DFT results

Formula	Space group	Case	Theory	Remark	Result	observed
zincblende mercuric telluride	-	+2% uniaxial strain along [111]	GGA-PBEsol	without LO-TO splitting	highest Γ-point phonon frequency 107 cm^-1	HgTe (zinc blende, F-43m): highest zone-centre phonon 116 cm⁻¹ (film, 1.5 K, resonant Raman scattering)
HgIn4As4S	No. 160	-	SevenNet-l3i5+D3(BJ) (machine-learned potential)	-	lowest q = 0 optical phonon frequency ν_opt (minus sign if imaginary) 21.73 cm^-1	-
ZrW2AlC2	No. 194	on the lattice of ZrTa2AlC2	MS2	-	density of electronic states g(E) within roughly 0.4 eV on either side of the Fermi level 0.502 states/eV per atom	-
LuIn2AuO6	P-1	-	HSE	-	K_0 116 GPa	-
Li2SbTe	No. 38	-	GGA-PBEsol	-	formation energy per atom -0.44 eV per atom	-
Hf2Ti2O	No. 164	on the lattice of Hf2Zr2O	TPSS	-	calculated band gap 0.00 eV	-
HfIrPtNi	No. 47	-	MACE-MPA-0 (machine-learned potential)	-	shear modulus (VRH average) 120.5 GPa; Hill Young's modulus E_H 309.1 GPa; Voigt-Reuss-Hill Poisson ratio ν_VRH 0.282; polycrystalline longitudinal elastic wave velocity v_l 4.802 km/s; polycrystalline transverse sound velocity 2.645 km/s; θ_D from the mean sound velocity 355.5 K	-
In2B2P3Sb	No. 160	-	SCAN	doubtful: it includes the strain energy of another functional's geometry	formation energy per atom 0.08 eV per atom	-
tricopper germanide	No. 221	-	HSE	-	mean atomic volume 12.8 Å³ per atom	-
ZrRhPdAu	Pmmm	+0.8% uniaxial strain along [010]	HSE	-	mean atomic volume 16.2 Å³ per atom	-
Li2ZnF4	No. 139	-	LAK	-	calculated band gap 4.94 eV	-
SrGaAlS4	No. 125	-	PBEsol+D3	-	calculated band gap 2.34 eV	-
Ra3Sr3S2O4	No. 2	-	HSE	-	calculated direct gap E_g,dir 3.462 eV	-
Ag3C3N3TeS2	No. 8	-	PBEsol+D3(BJ)	doubtful: it includes the strain energy of another functional's geometry	ΔE_mix vs. R3m AgCNS and R3m AgCNTe 2.967 meV per atom	-
NiSn	No. 59	-	GGA-PBEsol	-	lowest q = 0 optical phonon frequency ν_opt (minus sign if imaginary) 78.51 cm^-1	-
silver gallium ditelluride	No. 115	-	LDA	-	mean atomic volume 29.1 Å³ per atom	AgGaTe2 (I-42d): volume 29.51 Å³/atom (diffraction)
boron nitride	No. 216	+0.75% shear strain between [110] and [001]	HSE	-	calculated band gap 5.79 eV	unstrained BN (cubic, F-43m): band gap 6.0 eV (uncertainty 0.5 eV, X-ray emission spectra)
iron monoboride	No. 63	-	r²SCAN	without LO-TO splitting	highest Γ-point phonon frequency 818 cm^-1	-
rock-salt SrTe	Fm-3m	-	evGW@r²SCAN	-	calculated direct gap E_g,dir 4.303 eV	smallest direct gap 3.6 eV (optical spectroscopy)
Hf4PtPd	P4/mmm	+2.4% uniaxial strain along [001]	HSE	-	calculated band gap 0.00 eV	-
Au3Cu2Ag	No. 12	-	PET-MAD-S 1.6 (machine-learned potential)	-	mean atomic volume 15.7 Å³ per atom	-
NaCdGaTe3	No. 8	-	TPSSh	-	calculated direct gap E_g,dir 1.277 eV	-
Ga2TaAsO8	No. 65	-3.6% biaxial strain in the (010) plane, other dimensions held	HSE	-	calculated direct gap E_g,dir 3.708 eV; E(ε) − E(0) 65.34 meV per atom; ⟨σ_∥⟩ (tension positive) -31.27 GPa	-
NbTa2C2	No. 166	-	PET-OMAD-S (machine-learned potential)	-	stiffness matrix element C44 125.0 GPa; Voigt-Reuss-Hill Poisson ratio ν_VRH 0.281; polycrystalline longitudinal elastic wave velocity v_l 5.683 km/s; polycrystalline transverse sound velocity 3.135 km/s; θ_D from the mean sound velocity 447.0 K	-
gallium(III) nitride	No. 136	at 12 GPa	Tersoff (force field)	-	mean atomic volume 11.5 Å³ per atom	GaN (P63mc) at ambient pressure: volume 11.52 Å³/atom (diffraction)
V3C2N	No. 71	+1.5% biaxial strain in the (001) plane, other dimensions held	HSE	-	calculated band gap 0.00 eV	-
RuW3CN3	No. 187	-	HSE12	-	calculated band gap 0.00 eV	-
HfZr2GeO8	No. 111	-	vdW-DF3-opt2	-	calculated band gap 3.86 eV	-
AgSc2In	P4/mmm	on the lattice of MgSc2In	HSE	-	density of electronic states g(E) within roughly 0.2 eV on either side of the Fermi level 0.508 states/eV per atom; mean Fermi speed 5.767 10⁵ m/s	-
LaPbO2Br	No. 107	-	SG4	-	direction-averaged optical dielectric constant 4.946; polarization-averaged long-wavelength refractive index 2.224; n_e − n_o -0.107	-
CdSiBi2	I-42d	-	r²SCAN	-	mean atomic volume 33.6 Å³ per atom	-
TlIn2H3F6	No. 12	-	HISS	-	calculated band gap 3.46 eV	-